dyscrasite (Ag3Sb) [Pmm2] by GGA-PBEsol → cell volume per atom 18.8 Å3/atom [measured: volume 18.93 Å³/atom (diffraction)]
MgGeZnO3 [P3m1] by SevenNet-0 (machine-learned potential) → cell volume per atom 13.6 Å3/atom
SbNbCl4I4 [Imm2] by rev-vdW-DF2 → cell volume per atom 33.0 Å3/atom
cubic NbC, +0.8% biaxial strain in the (001) plane by GGA-PBE → cell volume per atom 11.4 Å3/atom [measured: unstrained NbC (Fm-3m): volume 11.16 Å³/atom (diffraction)]